Simulation summary

r2SCAN+U predicts that RbCdUBr6 (P-31c) has a volume of 40 Å^3/atom. r2SCAN+rVV10 gives CuAl2Cl8 (P21/c) a volume of 25 Å^3/atom. As measured, it has a volume of 26.95 Å³/atom (293 K, diffraction). r2SCAN gives Cu3(AsF6)F6 (Im-3m) a volume of 14 Å^3/atom. r2SCAN predicts that BaCrPuN4 (P-1) has a shortest Cr–N distance of 1.69 angstrom, a shortest Pu–N distance of 2.32 angstrom and a shortest Ba–N distance of 2.78 angstrom. r2SCAN predicts that YSc3Rh (Pmmn) has an EFG tensor eigenvalue Vzz for Y of -4.81 ×10²¹ V/m², a ηQ(Y) of 0.37, an EFG tensor eigenvalue Vzz for Rh of -15.5 ×10²¹ V/m² and a ηQ(Rh) of 0.92. r2SCAN+rVV10 predicts that K2MnGeTe4 (I-42m) has a Weiss constant θ of -82 K. r2SCAN+rVV10 predicts that SrCa8Bi6 (R-3) has an E(VB) − E(VB−1) of 0.44 eV. r2SCAN+rVV10 predicts that Bi6MnTe10 (R-3m) has a mean Bi Bader volume of 27.1 Å3, a mean Mn Bader volume of 14.9 Å3 and a mean Te Bader volume of 39.6 Å3. r2SCAN+SOC predicts that BaCu2F8 (I-4) has a spin splitting of the valence band of 14 meV and a SOC-induced conduction-band spin splitting of 4 meV. r2SCAN gives MgSn2F6 (P21/c) a volume of 19 Å^3/atom. r2SCAN+rVV10 predicts that CuMg3Cl8 (C2/m) has an E_above_hull of 18 meV per atom, a cohesive energy of 3.53 eV atom⁻¹ and a crystal density of 2.68 g/cm³. r2SCAN gives BaAg5Sn2 (Immm) a ρλ product along the least favorable axis of 21.9 ×10⁻¹⁶ Ω m². r2SCAN gives Y6AuP2Se3 (C2/m) a bare conduction-electron plasma energy Ep of 2.41 eV, a lowest of the three principal unscreened plasma energies of 1.74 eV, a ħω of the lowest plasmon of 16.09 eV, an αs (opaque sample) of 57 %, a T_lum (film thickness 10 nm) of 64 % and a hyperbolic bandwidth of 0.00 eV. r2SCAN+rVV10 gives C9H13CuIN9S3 (P-1) a C11 of 21.2 GPa, a C12 of 10.2 GPa, a C13 of 9.2 GPa, a C22 of 17.7 GPa, a C23 of 9.7 GPa and a C33 of 16.4 GPa. r2SCAN gives CePdGe (Pnma) a Ce 5d partial density of states at the Fermi level per eV per Ce atom of 0.23, a Ce 4f partial density of states at the Fermi level per eV per Ce atom of 1.54, a Pd 4d partial density of states at the Fermi level per eV per Pd atom of 0.11, a Ge 4s partial density of states at the Fermi level per eV per Ge atom of 0.009 and a Ge 4p partial density of states at the Fermi level per eV per Ge atom of 0.22. r2SCAN predicts that TmAuAl (Pnma) has an Im ε_inter at ħω = 3 eV of 9.3 and an Im ε_inter at ħω = 5 eV of 8.6. r2SCAN+rVV10 gives Ba2ZrSe4 (P21/m) an electron band mass of 0.77 m_0. r2SCAN+rVV10 gives C20H42S2 (P-1) a volume of 8 Å^3/atom. r2SCAN gives MgSn(BO3)2 (R-3) a K/G of 1.69, a longitudinal sound velocity of 7.80 km/s, a transverse wave speed cT of 4.49 km/s, an average sound speed v_avg of 4.98 km/s, a Debye temperature of 699 K and a glass limit of κ_lat of 2.1 W m-1 K-1. r2SCAN gives Ti4HgCdN2 (P-6m2) a bare conduction-electron plasma energy Ep of 3.93 eV, a lowest of the three principal unscreened plasma energies of 3.28 eV, a ħω of the lowest plasmon of 14.18 eV, an αs (opaque sample) of 46 %, a T_lum (film thickness 10 nm) of 22 % and a hyperbolic bandwidth of 0.00 eV. r2SCAN gives Ba3Zn6Si4TeO20 (C2/m) a Ba 5p orbital occupancy per atom of 5.9, an occupied Ba 5p band center relative to the valence band maximum of -10.94 eV, a Zn 3d orbital occupancy per atom of 9.9, an occupied Zn 3d band center relative to the valence band maximum of -4.23 eV, a Si 3p orbital occupancy per atom of 0.9 and an occupied Si 3p band center relative to the valence band maximum of -4.61 eV. r2SCAN gives SrCa7 (Fm-3m) an EFG tensor eigenvalue Vzz for Sr of 0.00 ×10²¹ V/m². r2SCAN gives Zn2GeSe4 (I-4) a formation energy from the elements of -0.6 eV atom⁻¹. r2SCAN+rVV10 gives ZnGa2Te2S2 (P1) a formation energy from the elements of -0.6 eV atom⁻¹. r2SCAN+rVV10 gives Ag3I2Br2 (P-1) a volume of 28 Å^3/atom. r2SCAN predicts that Mg5WIr6 (Immm) has a R(450 nm) of 53 %, a R(550 nm) of 54 %, a R(633 nm) of 53 % and a R(650 nm) of 53 %. r2SCAN gives Y3Ni4P4 (Immm) an average Y Bader charge of 1.74 e, an average Ni Bader charge of -0.29 e and an average P Bader charge of -1.02 e. r2SCAN gives Mn2ZrAl (Fm-3m) a Mn 3d partial density of states at the Fermi level per eV per Mn atom of 0.76, a Zr 4d partial density of states at the Fermi level per eV per Zr atom of 0.85 and an Al 3p partial density of states at the Fermi level per eV per Al atom of 0.36. r2SCAN predicts that BaZn2Ge2 (I4/mmm) has a formation energy from the elements of -0.4 eV atom⁻¹. r2SCAN predicts that Eu2CdZn (P4/mmm) has a Drude plasma frequency of 3.22 eV, an rms Fermi velocity ⟨v_F²⟩^(1/2) of 4.07 ×10⁵ m/s, a bulk resistivity × electron mean free path of 20.5 ×10⁻¹⁶ Ω m², a lowest plasma frequency ωp of 3.19 eV, a Drude plasma energy (maximum over directions) of 3.27 eV and a product of bulk resistivity and mean free path (ρ0λ) along the optimal axis of 17.4 ×10⁻¹⁶ Ω m². r2SCAN gives Ca2LaZn4 (Immm) a R(450 nm) of 64 %, a R(550 nm) of 66 %, a R(633 nm) of 74 % and a R(650 nm) of 73 %. r2SCAN predicts that La2Ni2Zn3Al (Cm) has a La 5d partial density of states at the Fermi level per eV per La atom of 0.51, a La 4f partial density of states at the Fermi level per eV per La atom of 0.077, a Ni 3d partial density of states at the Fermi level per eV per Ni atom of 0.26, a Zn 3d partial density of states at the Fermi level per eV per Zn atom of 0.008 and an Al 3p partial density of states at the Fermi level per eV per Al atom of 0.39.